Calculated properties

When CuGaP2Se6 [P-31c] is calculated with r2SCAN+D3(BJ), the calculated E_gap is 0.44 eV.

We ran PBEsol+DMFT on HfNbSe2Te2 [P3m1] and found that its calculated E_gap is 0.00 eV.

We ran DFT-PBEsol on Ba2WCuO6 [I4/mmm] (+2% (001) biaxial strain) and found that its calculated E_gap is 0.00 eV.

We ran DFT-PBEsol on BeSe [P63/mmc] (at 4 GPa) and found that its calculated E_gap is 0.42 eV. In experiments on BeSe (F-43m) at ambient pressure, the band gap is 4.2 eV.

We ran hybrid DFT (HSE06) on CaFeSi2O6 hedenbergite (ISPIN = 1) and found that its calculated E_gap is 4.58 eV.

When C10H8N2S2 [P2_1/c] (at 0.5 GPa) is calculated with HSE06+D3, the calculated E_gap is 3.69 eV.

When LaAgIn5 [P4/mmm] (-2.25% (001) biaxial strain) is calculated with DFT (r2SCAN), the calculated E_gap is 0.00 eV.

When SnPt2STe4Se [Cm] is calculated with DFT (LDA), the calculated E_gap is 0.00 eV.

We ran DFT-PBEsol on triiron tetraselenide [P6_3/m] (at the lattice parameters of Ti3Se4) and found that its calculated E_gap is 0.00 eV. In the lab, unstrained Fe3Se4 (C2/m) shows a band gap of 0 eV (metallic, no gap).

When Ag2InAsS4 [Ama2] is calculated with DFT-PBEsol (remark: doubtful: the cells may differ in a second way, such as a distortion that only some of them made, so their differences needn't come from the stated change), the calculated E_gap is 1.23 eV.

We ran DFT (r2SCAN) on Zr8C4O [P-4m2] and found that its calculated E_gap is 0.00 eV.

We ran DFT (LDA) on Co5Ni [Cmmm] and found that its calculated E_gap is 0.00 eV.

We ran LDA (VWN) on TaNi2Al5 [I4/mmm] and found that its calculated E_gap is 0.00 eV.

When Na2UO3 [C2/m] is calculated with PBEsol+U (remark: doubtful), the calculated E_gap is 0.00 eV.

We ran DFT-PBEsol on Ca2CrP3 [P-1] (-2% (001) biaxial strain) and found that its calculated E_gap is 0.00 eV.

We ran HSE06+D3 on C7H9NO2Se [P1] (+1.2% uniaxial strain along [001]) and found that its calculated E_gap is 5.22 eV.

We ran HSE03 on Hf3SnS5Se3 [P3m1] and found that its calculated E_gap is 1.02 eV.

We ran hybrid DFT (HSE06) on YScSe2O6F2 [Pm] (+1.6% (010) biaxial strain) and found that its calculated E_gap is 5.31 eV.

We ran HSEsol on Pt2CuZn [Pmmm] and found that its calculated E_gap is 0.00 eV.

When Ba2SrZr2TiO9 [P-3m1] is calculated with GW (G0W0@r2SCAN), the calculated E_gap is 4.29 eV.

We ran HSE12s on hafnium diselenide [R-3m] and found that its calculated E_gap is 1.03 eV. When HfSe2 (P-3m1) is measured, the band gap is 1.1 eV.

When Zr6C2N [P-31m] is calculated with DFT (LDA), the calculated E_gap is 0.00 eV.

When HfTa2Ge2 [P4/mbm] (uniaxially strained by +2% along [110]) is calculated with DFT (r2SCAN), the calculated E_gap is 0.00 eV.

We ran HSE12s on MnNiTe2O8 [P-3m1] (at the lattice parameters of MnNiSe2O8) and found that its calculated E_gap is 3.56 eV.

We ran rev-vdW-DF2 on W2TiS5Te [Cm] (+1% (001) biaxial strain) (remark: doubtful: the gap is so narrow that the bands may be crossed or inverted) and found that its calculated E_gap is 0.14 eV.

When W2CoIr [Pmma] (-0.75% (010) biaxial strain) is calculated with DFT (r2SCAN), the calculated E_gap is 0.00 eV.

We ran r2SCAN+rVV10 on InB3N2P2 [Pmm2] (+3% (010) biaxial strain) and found that its calculated E_gap is 0.16 eV.

When ZnCd5S2Te4 [P3m1] is calculated with hybrid DFT (HSE06), the calculated E_gap is 1.06 eV.

When PbB2S4 [I422] (at the lattice parameters of PbB2Se4) is calculated with RS-DDH, the calculated E_gap is 2.97 eV.

When Sc4AgGa2In [R-3m] (at 4 GPa) is calculated with v2-sregTM, the calculated E_gap is 0.00 eV.

When MgGeZnSe3 [P3m1] (at 1.5 GPa) is calculated with hybrid DFT (HSE06), the calculated E_gap is 0.47 eV.

When Zr3W2 [I4/mmm] is calculated with rMS-RPBEl, the calculated E_gap is 0.00 eV.